| Compound | Symmetry | Case | Functional | Remark | Result | experiment |
|---|---|---|---|---|---|---|
| rock salt-type Ga0.75Sc0.25N:Gd (16.7% of cations) | - | zero external stress, random alloy modelled by one Ga28Sc12Gd8N48 SQS | r2SCAN+rVV10 | not checked against measurements | lattice parameter a 4.496 Å | - |
| Lu3Ni8Al | P63/mmc | - | r2SCAN | - | lattice parameter a 4.952 Å; unit cell dimension c 15.713 Å | - |
| layered h-AlN (constrained flat) with 16.7% B on the cation sublattice and the dopants restricted to every other c-plane | - | relaxed lattice, Al40B8N48 simulation cell | LDA | not checked against measurements | lattice parameter a 3.191 Å; c-axis length 4.174 Å | - |
| Zn/Hf co-substituted wurtzite Al0.75Sc0.25N with cation-site fractions of 8.33% Zn and 8.33% Hf | - | zero external stress, random alloy modelled by one Al28Sc12Hf4Zn4N48 SQS | LDA | not checked against measurements | lattice parameter a 3.265 Å; c-axis length 4.939 Å | - |
| SrSi2 | P4332 | - | r2SCAN | - | lattice parameter a 6.543 Å | a = 6.515 Å (diffraction) |
| Sr/Ti co-substituted wurtzite GaN with cation-site fractions of 12.5% Sr and 12.5% Ti | - | zero external stress, random alloy modelled by one Ga36Sr6Ti6N48 SQS | r2SCAN+rVV10 | not checked against measurements | lattice parameter a 3.295 Å; c-axis length 5.273 Å | - |
| Ruddlesden–Popper (RP) compound Sr2TiO4 | - | (001) film clamped to the lattice of SrMoO3, space group Fmm2, the ideal Ruddlesden-Popper cell's axes a ≤ b | r2SCAN+rVV10 | not checked against measurements | lattice parameter a 3.961 Å; unit-cell dimension b 3.961 Å; cell length c 12.380 Å; volume per formula unit 97.12 Å3; average cation–anion–cation bond angle between linked octahedra 178.8 ° | - |
| CaAgBi | P6_3/mmc, no. 194 | - | r2SCAN | without dispersion, so weakly bound layers or chains may lie too far apart | lattice parameter a 4.837 Å; unit cell dimension c 8.098 Å | - |
| anatase TiO2 with 1 Al for Ti and 1 interstitial Li in 8 formula units | - | lowest arrangement found, stress-free, space group P222, the ideal anatase cell's axes a ≤ b | LDA | not checked against measurements | lattice parameter a 3.756 Å; unit-cell dimension b 3.756 Å; cell length c 9.333 Å; volume per formula unit 32.92 Å3; greatest deviation of any interaxial angle from 90° 0.2 ° | - |
| polar orthorhombic (Pca21) ZrO2 with Sr on 6.25% of the cation sites and compensating vacancies on 3.12% of the O sites | - | (001) film, +2% epitaxial strain, one Zr30Sr2O62 SQS supercell | r2SCAN+rVV10 | not checked against measurements | lattice parameter a 5.399 Å; cell length b 5.168 Å; c-axis length 5.073 Å | - |
| MgCu4Sn | F-43m, no. 216 | - | r2SCAN | - | lattice parameter a 6.988 Å | a = 7.044 Å (cubic, ordered Cu2Mg (C15) type, X-ray diffraction) |
| Zr3Al3C5 | P6_3/mmc, no. 194 | - | r2SCAN | - | lattice parameter a 3.348 Å; unit cell dimension c 27.644 Å | a = 3.347, c = 27.642 Å (powder, X-ray diffraction) |
| layered hexagonal (held flat) Al0.67Sc0.33N with Mg on 2.08% of the cation sites and Hf on 2.08% of the cation sites | - | stress-free, one quasi-random Al30Sc16HfMgN48 cell | r2SCAN | not checked against measurements | lattice parameter a 3.447 Å; c-axis length 4.308 Å | - |
| Gd-doped wurtzite AlN with Gd on 25% of cation sites | - | zero external stress, random alloy modelled by one Al36Gd12N48 SQS | HSE06 | not checked against measurements | lattice parameter a 3.292 Å; c-axis length 5.163 Å | - |
| Heusler LiNi2Sn | - | - | PBEsol | the lattice has imaginary phonons at 295 K in one or more functionals | lattice parameter a 5.9166 Å | a = 5.963 Å (diffraction) |
| hexagonal GaN (layered, basal planes fixed flat) with 6.25% Mg cation-site occupancy and a compensating N-site vacancy fraction of 2.08% | - | zero external stress, random alloy modelled by one Ga45Mg3N47 SQS | r2SCAN+rVV10 | not checked against measurements | lattice parameter a 3.334 Å; c-axis length 4.622 Å | - |